At the HSE03 level, HfSn3S3Se5 (P3m1) shows a theoretical minimum vertical band gap of 1.475 eV. At the DD-r²SCANH level, CdHgZn2S4 (R3m) (uniaxially strained by -1.5% along [11-20]) shows a theoretical minimum vertical band gap of 1.956 eV. At the DFT (r2SCAN) level, Ba2SrO3 (Cmcm) shows a theoretical minimum vertical band gap of 3.120 eV. At the DD-RSH-CAM level, CsSbO2 (C2/c) shows a theoretical minimum vertical band gap of 4.547 eV. According to PBE0, Sr2HfS4 (I4/mmm) has a theoretical minimum vertical band gap of 2.280 eV. At the SCAN0 level, Mg3Cd2ZnTe6 (P-4m2) shows a theoretical minimum vertical band gap of 3.178 eV. According to BEEF-vdW, CaCO3 (Imm2) has a theoretical minimum vertical band gap of 5.168 eV. As measured, BP (F-43m) has a smallest direct gap of 4.25 eV (film, photo- and electroreflectance). According to hybrid DFT (HSE06), wurtzite BP (P63mc) (+1.6% uniaxial strain along [11-20]) has a theoretical minimum vertical band gap of 3.443 eV. At the DFT (r2SCAN) level, MgCN2 (R-3m) (uniaxially strained by -3% along [11-20]) shows a theoretical minimum vertical band gap of 5.229 eV. According to DFT (PBEsol), Cd6S2Te3Se (P1) (constrained to the Hg6S2Te3Se lattice) has a theoretical minimum vertical band gap of 0.485 eV. According to HLE17, Ge2SnS2Te (P3m1) has a theoretical minimum vertical band gap of 1.155 eV. When unstrained CdTe (F-43m) is measured, the band gap is 1.5 eV (bulk). At the hybrid DFT (HSE06) level, zinc-blende CdTe (F-43m) (+1.6% uniaxial strain along [110]) shows a theoretical minimum vertical band gap of 1.445 eV, a strain energy of 1.144 meV atom⁻¹ and a uniaxial stress (+ tensile, − compressive) of 0.648 GPa. Measurements on MgSiO3 (enstatite, Pbca) at ambient pressure find a band gap of 8.8 eV (300 K, normal-incidence specular reflectance). According to M06, MgSiO3 (R3c) (at 4.5 gigapascals) has a theoretical minimum vertical band gap of 8.864 eV. At the DD-PBE0 level, CdSiF6 (R-3) (biaxially strained by +2% in the (10-10) plane, cell otherwise fixed) shows a theoretical minimum vertical band gap of 11.58 eV. At the CAM-B3LYP level, AgBiF4 (I41/amd) (+2.4% biaxial strain in the (001) plane) shows a theoretical minimum vertical band gap of 8.260 eV, a strain energy of 6.330 meV atom⁻¹ and an average in-plane normal stress (+ tensile, − compressive) of 2.697 GPa. According to hybrid DFT (HSE06), Mg4HgZnTe6 (P3m1) (on the lattice of Cd4HgZnTe6) has a theoretical minimum vertical band gap of 1.425 eV. At the HISS level, Al5P4Sb (R3m) shows a theoretical minimum vertical band gap of 1.750 eV. At the hybrid DFT (HSE06) level, Ba2La4SO7 (R3m) (biaxially strained by +4.5% in the (0001) plane, cell otherwise fixed) shows a theoretical minimum vertical band gap of 4.434 eV, a strain energy of 46.45 meV atom⁻¹ and an average in-plane normal stress (+ tensile, − compressive) of 6.793 GPa. At the DFT (r2SCAN) level, SrLa2TiO6 (C2/m) shows a theoretical minimum vertical band gap of 3.701 eV. At the hybrid DFT (HSE06) level, MgCaSe2 (R3m) shows a theoretical minimum vertical band gap of 3.522 eV. Experimentally, MgSe (zinc blende, F-43m) has a band gap of 4.05 eV (300 K). According to vdW-DF-C09, NiAs-type MgSe (P63/mmc) has a theoretical minimum vertical band gap of 2.446 eV. At the hybrid DFT (HSE06) level, PdAl2F6 (Fm-3m) (constrained to the PdTl2F6 lattice) shows a theoretical minimum vertical band gap of 1.850 eV. According to hybrid DFT (HSE06), CaZn3S4 (Amm2) has a theoretical minimum vertical band gap of 3.112 eV. According to r²SCAN0, Na3LiSe2 (P-4m2) has a theoretical minimum vertical band gap of 4.251 eV.